{"compound": "NiGeO₂", "space_group": "P4/nmm", "method": "r²SCAN+rVV10", "cell volume per atom [Å³/atom]": 12.3}
{"compound": "HgZnMg₄As₄", "space_group": "P3m1", "system": "ε_[0001] = -3%, uniaxial", "method": "r2SCAN", "cell volume per atom [Å³/atom]": 20.5}
{"compound": "Mg2InAl2", "space_group": "P2/m", "method": "PBEsol", "cell volume per atom [Å³/atom]": 20.1}
{"compound": "La₂Mg₂Sb₂As", "space_group": "I4/mmm", "method": "MACE-MPA-0 (machine-learned potential)", "cell volume per atom [Å³/atom]": 29.1}
{"compound": "high tridymite (silica)", "method": "r2SCAN", "cell volume per atom [Å³/atom]": 16.9, "measured": "volume = 15.23 Å³/atom (diffraction)"}
{"compound": "Nb2CSe2", "space_group": "R-3m", "system": "started as R-3m", "method": "rVV10", "cell volume per atom [Å³/atom]": 17.9}
{"compound": "W2Fe3Si", "space_group": "P63/mmc", "system": "spins parallel", "method": "r2SCAN", "remark": "doubtful", "cell volume per atom [Å³/atom]": 12.7}
{"compound": "carbon dioxide (CO₂)", "space_group": "P4₂/mnm", "system": "pressure: 1.5 GPa", "method": "HSE06+D3", "cell volume per atom [Å³/atom]": 13.2, "measured": "CO2 (Pa-3) at ambient pressure: volume = 14.82 Å³/atom (150 K, diffraction)"}